We ran GGA-PBE on Rb$_2$AgCrF$_6$ in Fm$\bar{3}$m, cubic (-2% uniaxial strain along [110]) and found that its largest atomic spin magnetic moment is 2.818 μB, its strain energy per atom is 1.004 meV per atom and its uniaxial stress (tension positive) is -0.812 GPa.

When a sheet of CoCl2 (+2% uniaxial strain in its plane, at right angles to a shortest lattice vector) is calculated with PBE+U, the largest atomic spin magnetic moment is 2.682 μB, the strain energy per atom is 1.362 meV per atom and the in-plane uniaxial stress (+ tensile, − compressive) is 0.703 N/m.

We ran GGA-PBE on HfNi$_2$ in Fd$\bar{3}$m, cubic (on the lattice of HfW2) and found that its largest atomic spin magnetic moment is 0.000 μB.

We ran PBE+U on GdNi$_5$As$_3$ in Cmcm, orthorhombic and found that its largest atomic spin magnetic moment is 6.940 μB.

When Fe$_2$Te$_3$O$_9$ in P6$_3$/m, hexagonal is calculated with PBE+U, the largest atomic spin magnetic moment is 4.310 μB. Experiment gives Fe2Te3O9 (phase not stated) an ordered moment of 4.6 μB (for Fe, helical structure, plane normal along c, neutron diffraction).

We ran GGA-PBEsol on Cs$_4$LiFeBr$_8$ in P4/mmm, tetragonal (+3% biaxial strain in the (001) plane) and found that its largest atomic spin magnetic moment is 2.552 μB, its strain energy per atom is 2.785 meV per atom and its mean biaxial stress (tension positive) is 0.371 GPa.

We ran GGA-PBE on NbTi$_3$O$_8$ in C222, orthorhombic and found that its largest atomic spin magnetic moment is 0.106 μB.

We ran GGA-PBEsol on double perovskite CuO6Sr2Te (+2.4% biaxial strain in the (001) plane, other dimensions held) and found that its largest atomic spin magnetic moment is 0.585 μB, its strain energy per atom is 12.93 meV per atom and its mean biaxial stress (tension positive) is 6.843 GPa. As measured, unstrained CuO6Sr2Te (I4/m) has an ordered moment of 0.69 μB (for Cu, at 1.5 K, by neutron diffraction).

We ran revPBE on EuZn2PAs in P3m1 (+3.6% shear strain between [11-20] and [1-100]) and found that its largest atomic spin magnetic moment is 6.746 μB.

We ran r2SCAN meta-GGA on Rb$_3$KCr$_2$O$_5$ in C2/c, monoclinic and found that its largest atomic spin magnetic moment is 2.620 μB.

We ran DFT-LDA on Cr$_3$MnSi$_4$ in R3, rhombohedral (+1.6% biaxial strain in the (0001) plane, other dimensions held) (remark: doubtful) and found that its largest atomic spin magnetic moment is 0.410 μB.

We ran DFT-LDA on Mn2FePt3 in Cmmm and found that its largest atomic spin magnetic moment is 2.737 μB.

When Li$_2$NiW$_2$O$_8$ in P$\bar{1}$, triclinic (-0.5% biaxial strain in the (010) plane) is calculated with LDA+U, the largest atomic spin magnetic moment is 1.771 μB. In experiments on Li2NiW2O8 (P-1), the ordered moment is 1.8 μB (for Ni, at 1.5 K, by neutron diffraction, on a powder).

We ran HSEsol on Li2CoMn3O8 in R3m (+1% biaxial strain in the (0001) plane) and found that its largest atomic spin magnetic moment is 2.969 μB.

When NiBr$_2$ in R$\bar{3}$m, rhombohedral is calculated with r2SCAN+rVV10, the largest atomic spin magnetic moment is 1.506 μB. As measured, NiBr2 (R-3m) has an ordered moment of 2 μB (for Ni).

We ran vdW-DF-cx on ScAu$_2$FeO$_4$ in C2/m, monoclinic (+1% biaxial strain in the (001) plane, other dimensions held) and found that its largest atomic spin magnetic moment is 3.863 μB.

When Gd$_2$ScNbO$_7$ in Imma, orthorhombic is calculated with PBE+U, the largest atomic spin magnetic moment is 6.840 μB.

We ran optB86b-vdW on calcite-type VBO3 in R-3c (spins alternating (0001) planes) and found that its largest atomic spin magnetic moment is 1.775 μB.

We ran HSE06 hybrid DFT on monoclinic NiWO$_4$ (-2.4% uniaxial strain along [001]) and found that its largest atomic spin magnetic moment is 1.726 μB. As measured, unstrained NiWO4 (P2/c) has an ordered moment of 2.25 μB (single crystal, for Ni, single-crystal neutron diffraction).

We ran r2SCAN meta-GGA on LiMn$_2$HgF$_7$ in Imma, orthorhombic and found that its largest atomic spin magnetic moment is 4.580 μB.

When Mn$_4$SeTe$_3$ in Pmm2, orthorhombic (+1.8% shear strain between [100] and [001]) is calculated with vdW-DF-cx, the largest atomic spin magnetic moment is 3.819 μB.

When rhombohedral BiFeO$_3$ (+2.25% biaxial strain in the (0001) plane) is calculated with DFT-LDA, the largest atomic spin magnetic moment is 3.560 μB. Experiment gives unstrained BiFeO3 (R3c) an ordered moment of 3.8 μB (for Fe, approximate).

When Fe2SeO6 in P321 is calculated with r2SCAN meta-GGA, the largest atomic spin magnetic moment is 4.090 μB.

When SnCoO$_2$ in Pmmm, orthorhombic is calculated with GGA-PBE, the largest atomic spin magnetic moment is 2.158 μB.

We ran GGA-PBE on YNiGa$_3$Ge in I4mm, tetragonal and found that its largest atomic spin magnetic moment is 0.000 μB.

When EuAu$_4$As$_4$P$_2$ in C2/c, monoclinic is calculated with PBE+U, the largest atomic spin magnetic moment is 6.760 μB.

When MgMn$_3$S$_4$ in P$\bar{4}$m2, tetragonal is calculated with HSE06 hybrid DFT, the largest atomic spin magnetic moment is 4.326 μB.

We ran GGA-PBE on a two-dimensional structure of CdMnCl$_4$ (+2% uniaxial strain in its plane, at right angles to a shortest lattice vector, other dimensions held) and found that its largest atomic spin magnetic moment is 4.463 μB, its strain energy per atom is 1.525 meV per atom and its in-plane uniaxial stress (+ tensile, − compressive) is 0.588 N/m.

When MnNBr in P$\bar{6}$m2, hexagonal is calculated with rVV10 (remark: not the ground state), the largest atomic spin magnetic moment is 4.295 μB.

We ran GGA-PBEsol on WCrO$_4$ in P$\bar{4}$2$_1$m, tetragonal (+1.5% biaxial strain in the (110) plane) and found that its largest atomic spin magnetic moment is 1.457 μB, its strain energy per atom is 7.694 meV per atom and its mean biaxial stress (tension positive) is 8.496 GPa.

We ran PBEsol+U on Ni$_4$TiSnO$_8$ in F$\bar{4}$3m, cubic (remark: not the ground state) and found that its largest atomic spin magnetic moment is 1.667 μB.

When Fe$_3$Co$_2$Pd$_2$ in R3m, rhombohedral is calculated with DFT-LDA, the largest atomic spin magnetic moment is 2.473 μB.